{"formula": "wurtzite LiI", "experimental value": "LiI (Fm-3m): refractive index 1.955 (at 589.3 nm); LiI (phase not stated): electronic permittivity 3.8 (square of refractive index)", "xc": "GGA-PBEsol", "lowest optical phonon frequency at Γ (imaginary shown as negative) [cm⁻¹]": 27.66, "⟨ε∞⟩": 3.289, "static refractive index n(0) averaged over directions": 1.814, "optical anisotropy Δn (ne − no)": 0.014}